Calculated properties

- TiAsCl (#156): optB88-vdW compression modulus 33 GPa
- RbNbF3 (Pm-3m), at 12 GPa: DFT (PBEsol) D(E) averaged from about 0.2 eV below to about 0.2 eV above EF 1.003 states/eV per atom
- CoRu3Ni2Si3 (#156), in the unit cell of CoPt3Ni2Si3: DFT (PBE) net magnetic moment μ 0.34 μ_B/atom
- In2Ga3As5 (#5), [100] axis strained uniaxially by -3.6%: PBE+D3 atomic volume 25.5 A^3/atom
- NbWSi (#189): DFT-LDA D(E) averaged from about 0.2 eV below to about 0.2 eV above EF 0.390 states/eV per atom
- Pb2SiC (#25), [001] axis strained uniaxially by -3.6%: optB88-vdW D(E) averaged from about 0.2 eV below to about 0.2 eV above EF 0.352 states/eV per atom, ⟨vF⟩ 8.855 10⁵ m/s
- EuPbSeTe (R3m), +1.5% biaxial strain in the (0001) plane, other dimensions held: DFT (PBEsol) average nearest-neighbor distance ⟨dNN⟩ 3.106 angstrom, shortest Te nearest-neighbour distance 3.219 angstrom, first-shell Te bond distance (max.) 3.257 angstrom
- niobium dioxide (NbO2) (#136), in the unit cell of VO2: DFT (PBE) average nearest-neighbor distance ⟨dNN⟩ 1.888 angstrom, avg. NN distance at the Nb site (6 neighbors) 1.937 angstrom
- Sr3HfZr2O9 (#123), [001] axis strained uniaxially by +2%: DFT (r2SCAN) unit cell dimension a 4.120 angstrom, lattice parameter c 12.66 angstrom, mass density 5.933 g/cm³, average nearest-neighbor distance ⟨dNN⟩ 2.238 angstrom, shortest Hf nearest-neighbour distance 2.060 angstrom, first-shell Hf bond distance (max.) 2.084 angstrom
- praseodymium cuprate (Pr2CuO4) (#139), [100] axis strained uniaxially by -1%: DFT (PBEsol) lattice parameter c 11.73 angstrom, mass density 7.613 g/cm³, average nearest-neighbor distance ⟨dNN⟩ 2.151 angstrom, shortest Pr nearest-neighbour distance 2.304 angstrom, first-shell Pr bond distance (max.) 2.599 angstrom, ⟨ε⊥⟩ 0.376 %; vs experimental value: unstrained Pr2CuO4 (I4/mmm): a = 3.962, c = 12.214 Å (diffraction)
- MoHfS4 (Cmmm): PET-OMat-S (machine-learned potential) (remark: without LO-TO splitting) highest-frequency Γ mode without LO–TO splitting 413 cm⁻¹
- HfMn (Pm-3m): AM05 calculated bandgap energy 0.00 eV
- WC-type molybdenum phosphide: DFT (PBEsol) D(E) averaged from about 0.2 eV below to about 0.2 eV above EF 0.385 states/eV per atom, ⟨vF⟩ 6.294 10⁵ m/s
- YSc2Ga2N5 (Imm2): PBEsol0 calculated bandgap energy 2.56 eV
- Hf2TiTaSi4 (#25): DFT (r2SCAN) D(E) averaged from about 0.2 eV below to about 0.2 eV above EF 0.508 states/eV per atom
- TiWAg2S4 (#156), at a pressure of 1 GPa: DFT (PBE) unit cell dimension a 3.241 angstrom, lattice parameter c 15.74 angstrom, mass density 6.676 g/cm³, average nearest-neighbor distance ⟨dNN⟩ 2.444 angstrom, avg. NN distance at the Ti site (6 neighbors) 2.413 angstrom
- Mn2VPb2O8 (#11): PBE+U maximum site-projected spin moment 4.530 μ_B
- rock-salt niobium nitride: MACE-MPA-0 (machine-learned potential) polycrystalline shear modulus in the Voigt-Reuss-Hill approximation 63.72 GPa, Young's modulus (Voigt–Reuss–Hill average) 179.8 GPa, elastic stiffness c11 635.2 GPa, elastic stiffness c12 184.8 GPa, elastic stiffness c44 17.08 GPa, Hill-averaged Poisson ratio 0.410; vs experimental value: shear modulus 165 GPa (Voigt average of elastic constants measured by neutron scattering), Young's modulus 400 GPa (sound velocity), C11 608 GPa (295 K, neutron scattering), C12 134 GPa (295 K, neutron scattering), C44 117 GPa (295 K, neutron scattering), Poisson's ratio 0.26 (sound velocity)
- Au2AgInSn (#187): DFT (PBEsol) D(E) averaged from about 0.2 eV below to about 0.2 eV above EF 0.346 states/eV per atom
- rock-salt aluminum nitride, under biaxial strain of -0.8% in the (111) plane: DFT (r2SCAN) atomic volume 8.1 A^3/atom; vs experimental value: unstrained AlN (P63mc): volume 10.43 Å³/atom (diffraction)
- HgSn2Zn3O6 (#25), at a pressure of 6 GPa: PBE+D3(BJ) calculated bandgap energy 0.00 eV
- Ga2TeSe (#160), [1-100] axis strained uniaxially by +0.75%: PBE0@PBE (remark: doubtful: the step to a band edge, which was taken from another method's bands, may not hold here) calculated lowest direct bandgap 1.015 eV; vs experimental value: GaTe0.5Se0.5 (alloy, monoclinic, C2/m): band gap 1.8 eV (nanostructure, photoluminescence)
- RuAl2 (I4/mmm), +1% biaxial strain in the (001) plane, other dimensions held: DFT (PBE) E(ε) − E(0) 3.338 meV/atom, average in-plane stress (tensile positive) 3.812 GPa
- GaScB2N4 (#8), in the unit cell of GaAlB2N4: DFT (PBEsol) calculated bandgap energy 2.41 eV
- ScNiBi (#216), in the unit cell of ScNiSb: hybrid DFT (HSE06) net magnetic moment μ 0.00 μ_B/atom
- sodium lutetium sulfide (NaLuS2) (#166): DFT (PBEsol) lowest optical-branch frequency at the BZ center (negative for an imaginary mode) 121.6 cm⁻¹, direction-averaged optical dielectric constant 5.509, long-wavelength refractive index n∞ averaged over polarisation directions 2.347, birefringence (ne − no) -0.344
- Mn4Ir3RhSi4 (#6), [010] axis strained uniaxially by -2.4%: DFT (PBE) calculated bandgap energy 0.00 eV
- PbSi3C4 (#156): DFT (PBE) lowest optical-branch frequency at the BZ center (negative for an imaginary mode) 85.78 cm⁻¹
- Sr2GdAs6 (#14): PBE+U atomic volume 27.2 A^3/atom
- iron arsenide (FeAs) (#194), initial space group P63/mmc: DFT (PBEsol) unit cell dimension a 3.588 angstrom, lattice parameter c 4.844 angstrom, mass density 8.041 g/cm³, average nearest-neighbor distance ⟨dNN⟩ 2.400 angstrom, smallest separation between any iron atom and another atom 2.400 angstrom; vs experimental value: FeAs (Pnma): density 7.83 g/cm³ (298 K)
- Ag2TaNbO6 (#146): RPBE polycrystalline shear modulus in the Voigt-Reuss-Hill approximation 32.46 GPa, Young's modulus (Voigt–Reuss–Hill average) 89.31 GPa, elastic stiffness c11 182.8 GPa, elastic stiffness c12 91.37 GPa, elastic stiffness c13 82.71 GPa
- KNaPt4Se3S3 (#8), under biaxial strain of +0.8% in the (001) plane: PET-OMAD-S+D3(BJ) (machine-learned potential) atomic volume 21.0 A^3/atom